When ordered Ir3Sn0.5Ge0.5 [I-42m] is calculated with DFT (LDA), the mean density of states in a window of roughly ±0.4 eV centred on E_F is 0.720 states/eV per atom. When Zn2Rh3 [R-3m] is calculated with optB86b-vdW, the mean density of states in a window of roughly ±0.2 eV centred on E_F is 1.038 states/eV per atom. We ran DFT-HSE06 on CsH3Cu2S2O10 [C2/m] (remark: doubtful: the k-points may have missed a band edge, or a crossing of bands) and found that its calculated min. direct gap is 0.162 eV. When AlNb2CrC3 [R3m] (in the unit cell of TiNb2AlC3) is calculated with DFT-PBEsol, the mean density of states in a window of roughly ±0.2 eV centred on E_F is 0.374 states/eV per atom, the spin polarisation of the electronic states near the Fermi level is -2.12 % and the maximum site-projected spin moment is 1.120 Bohr magnetons. When FeCo [Pmma] is calculated with PBEsol+DMFT (remark: not the ground state), the maximum PM-phase persistent d-shell moment is 0.819 Bohr magnetons, the largest unscreened (instantaneous) d-shell local moment is 1.987 Bohr magnetons and the quasiparticle mass enhancement factor m*/m_b is 1.868. We ran DFT-r2SCAN on GaFeMnV [F-43m] (under uniaxial strain of +2.4% in the [111] direction) (remark: doubtful) and found that its tension-positive uniaxial stress is 5.194 GPa. We ran CHGNet 0.3.0 (machine-learned potential) on TaV2MgO6 [R3] and found that its G_VRH is 33.89 GPa, its Hill Young's modulus E_H is 92.20 GPa, its elastic tensor component C11 is 164.8 GPa, its elastic tensor component C12 is 92.37 GPa, its elastic tensor component C13 is 83.03 GPa and its elastic tensor component C33 is 146.3 GPa. When Cu5NiPt4 [P4/mmm] (+1% equibiaxial strain in (001)) is calculated with DFT-PBEsol, the magnetic moment per atom is 0.04 μ_B/atom. When Fe2TeS6 [P42/mnm] is calculated with rSCAN, the magnetic moment per atom is 0.67 μ_B/atom. When B2SbAs [Cm] (under uniaxial strain of +2% in the [100] direction) is calculated with GW (G₀W₀@r2SCAN), the calculated energy band gap is 1.22 eV. We ran DFT-r2SCAN on Cu5Mg [P-62m] and found that its enthalpy of formation is -0.02 eV per atom. When C10H24N2NiO6 [C2] (at 3 GPa) is calculated with SCAN, the magnetic moment per atom is 0.05 μ_B/atom. When anatase-type tin(IV) oxide [I41/amd] is calculated with DFT-PBEsol, the enthalpy of formation is -1.69 eV per atom. In the lab, SnO2 (tetragonal, P42/mnm) shows a formation enthalpy of -580.7 kJ/mol (298 K). We ran r2SCAN+D3(BJ) on LuS2 [C2/m] and found that its enthalpy of formation is -2.03 eV per atom. When PtAgB [P-3m1] is calculated with DFT-HSE06 (remark: doubtful: the cells may differ in a second way, such as a distortion that only some of them made, so their differences needn't come from the stated change), the mean density of states in a window of roughly ±0.4 eV centred on E_F is 0.331 states/eV per atom. We ran mBEEF on In4Pt4Co4Zr3Hf [P-43m] (AFM ↑↑↓↓) and found that its magnetic moment per atom is 0.00 μ_B/atom. We ran rVV10 on C2F6Hg2O6S2 [P-1] (at p = 1.5 GPa) and found that its average volume per atom is 13.5 Å3/atom. When C2F6Hg2O6S2 (P-1) at ambient pressure is measured, the volume is 15.53 Å³/atom (diffraction). We ran vdW-DF-cx on ZnTa3 [Pm-3n] (remark: doubtful) and found that its mean density of states in a window of roughly ±0.2 eV centred on E_F is 1.286 states/eV per atom. We ran MACE-MPA-0 (machine-learned potential) on PtPbO4 [I41md] and found that its lowest Γ-point phonon frequency excluding acoustic modes (imaginary reported as negative) is -29.85 cm⁻¹. We ran PET-OMat-S (machine-learned potential) on In5NAs3Sb [R3m] (remark: without LO-TO splitting) and found that its highest phonon wavenumber at q = 0 (without LO–TO splitting) is 471 cm⁻¹. We ran SCAN+rVV10 on HfMgSi2O7 [C2] and found that its average volume per atom is 11.2 Å3/atom. When Ti4InSiC2 [P-6m2] is calculated with PET-OMAD-S (machine-learned potential) (remark: without LO-TO splitting), the highest phonon wavenumber at q = 0 (without LO–TO splitting) is 649 cm⁻¹. When CoCaSb2 [P4/nmm] (at p = 4 GPa) is calculated with DFT (LDA), the magnetic moment per atom is 0.12 μ_B/atom. When MnNaKCl6 [C2] (spiral order, spins rotating in 120° steps) is calculated with PBEsol+U, the maximum site-projected spin moment is 3.387 Bohr magnetons. We ran DD-r2SCANH on MnSrCl4 [P2/m] (↑↑↓) and found that its calculated energy band gap is 6.80 eV. We ran DFT (LDA) on a sheet of HfSnSSe3 (remark: doubtful) and found that its workfunction is 6.23 eV. When Cu3Lu3SeS5 [P31m] (shear strain of +4.5% between the [1-100] and [11-20] directions) is calculated with DFT-r2SCAN, the hole effective mass m_h* harmonically averaged over directions is 0.507 m_0, the ΔE vs. the undeformed cell is 5.895 meV atom⁻¹ and the shear stress is 2.113 GPa. We ran PET-OMAD-S (machine-learned potential) on Al6InP2As5 [Imm2] and found that its G_VRH is 35.60 GPa, its Hill Young's modulus E_H is 91.23 GPa, its isotropic Poisson ratio (VRH) is 0.281, its empirical Vickers hardness estimate is 5.376 GPa, its longitudinal sound speed in the polycrystalline material is 5.620 km s⁻¹ and its transverse wave speed c_T in a polycrystalline solid is 3.101 km s⁻¹. We ran PET-OMat-S (machine-learned potential) on Bi2Zn4CsAs [P4/mmm] and found that its average volume per atom is 28.9 Å3/atom. We ran DFT-r2SCAN on MgCuMo2O8 [P2] and found that its average nearest-neighbor distance at the 6-coordinate Cu site is 2.073 Å. We ran DFT-PBEsol on Cu3AsSe4 [P-43m] (under uniaxial strain of -2% in the [001] direction) and found that its mean density of states in a window of roughly ±0.2 eV centred on E_F is 0.414 states/eV per atom, its ΔE vs. the undeformed cell is 1.019 meV atom⁻¹ and its tension-positive uniaxial stress is -0.752 GPa. When Co2Zn2CdSn [Amm2] (on the lattice of Co2Zn2SnGe) is calculated with DFT-r2SCAN, the mean nearest-neighbour distance is 2.438 Å and the average nearest-neighbor distance at the 6-coordinate Cd site is 2.517 Å.